DFT results

## CuSrSF (space group P4/nmm)
DFT-HSE06 results
threshold energy for strong absorption (10 per micrometer): 3.872 eV
optical reflectivity at a wavelength of 589 nm: 14.32 %
index of refraction n for 589 nm light: 2.218
extinction coefficient k at 589 nm: 0.000
index of refraction n for 193 nm light: 2.294
extinction coefficient k at 193 nm: 1.101

## lead hexafluorozirconate (space group Cmme)
mBJ results
threshold energy for strong absorption (10 per micrometer): 6.698 eV
optical reflectivity at a wavelength of 589 nm: 5.368 %
index of refraction n for 589 nm light: 1.603
extinction coefficient k at 589 nm: 0.000
index of refraction n for 193 nm light: 2.024
extinction coefficient k at 193 nm: 0.010

## Hf2Ti2O7 (space group C2/m), at the lattice parameters of Lu2Hf2O7
DFT-r2SCAN results
threshold energy for strong absorption (10 per micrometer): 4.272 eV
optical reflectivity at a wavelength of 589 nm: 11.68 %
index of refraction n for 589 nm light: 2.037
extinction coefficient k at 589 nm: 0.037
index of refraction n for 193 nm light: 2.256
extinction coefficient k at 193 nm: 0.973

## yttrium orthoscandate (space group Pnma), ε = -3% along [001], all other strain components zero
DFT-PBEsol results
threshold energy for strong absorption (10 per micrometer): 4.911 eV
optical reflectivity at a wavelength of 589 nm: 15.17 %
index of refraction n for 589 nm light: 2.276
extinction coefficient k at 589 nm: 0.000
index of refraction n for 193 nm light: 2.640
extinction coefficient k at 193 nm: 1.269

## tetragonal bismuth(III) oxybromide (space group P4/nmm)
GW (G0W0 from PBE) results
threshold energy for strong absorption (10 per micrometer): 4.675 eV
optical reflectivity at a wavelength of 589 nm: 17.63 %
index of refraction n for 589 nm light: 2.448
extinction coefficient k at 589 nm: 0.000
index of refraction n for 193 nm light: 3.007
extinction coefficient k at 193 nm: 2.357
experiment: BiOBr (layered BiOBr, P4/nmm): refractive index 2.2 (nanostructure, at 1550 nm, in the basal plane, spectral ellipsometry)

## Bi2Ca5O2 (space group P4/mmm), +2.4% equibiaxial strain in (001)
DFT-PBEsol results
threshold energy for strong absorption (10 per micrometer): 1.507 eV
optical reflectivity at a wavelength of 589 nm: 33.17 %
index of refraction n for 589 nm light: 3.312
extinction coefficient k at 589 nm: 1.109
index of refraction n for 193 nm light: 0.973
extinction coefficient k at 193 nm: 1.590

## WCa2SrN4 (space group Pmn21)
r2SCANh results
threshold energy for strong absorption (10 per micrometer): 4.205 eV
optical reflectivity at a wavelength of 589 nm: 15.57 %
index of refraction n for 589 nm light: 2.303
extinction coefficient k at 589 nm: 0.000
index of refraction n for 193 nm light: 2.163
extinction coefficient k at 193 nm: 1.135

## Ta3SBr7 (space group Cm), ε = +3% along [010], all other strain components zero
HSE06+D3(BJ) results
threshold energy for strong absorption (10 per micrometer): 1.744 eV
optical reflectivity at a wavelength of 589 nm: 14.32 %
index of refraction n for 589 nm light: 2.202
extinction coefficient k at 589 nm: 0.168
index of refraction n for 193 nm light: 2.395
extinction coefficient k at 193 nm: 0.865

## NaScTe2 (space group R-3m)
LAK results
threshold energy for strong absorption (10 per micrometer): 1.907 eV
optical reflectivity at a wavelength of 589 nm: 31.64 %
index of refraction n for 589 nm light: 3.426
extinction coefficient k at 589 nm: 0.677
index of refraction n for 193 nm light: 2.350
extinction coefficient k at 193 nm: 1.694

## BaSb3 (space group P21/c)
DFT-HSE06 results
threshold energy for strong absorption (10 per micrometer): 1.321 eV
optical reflectivity at a wavelength of 589 nm: 45.41 %
index of refraction n for 589 nm light: 4.132
extinction coefficient k at 589 nm: 1.986
index of refraction n for 193 nm light: 0.919
extinction coefficient k at 193 nm: 1.969

## ZrGa2O5 (space group Cmcm)
DFT-r2SCAN results
threshold energy for strong absorption (10 per micrometer): 5.242 eV
optical reflectivity at a wavelength of 589 nm: 11.18 %
index of refraction n for 589 nm light: 2.005
extinction coefficient k at 589 nm: 0.000
index of refraction n for 193 nm light: 2.233
extinction coefficient k at 193 nm: 0.916

## Y6ScGaN8 (space group P2/m)
evGW@r2SCAN results
threshold energy for strong absorption (10 per micrometer): 1.905 eV
optical reflectivity at a wavelength of 589 nm: 29.66 %
index of refraction n for 589 nm light: 3.243
extinction coefficient k at 589 nm: 0.664
index of refraction n for 193 nm light: 2.579
extinction coefficient k at 193 nm: 1.262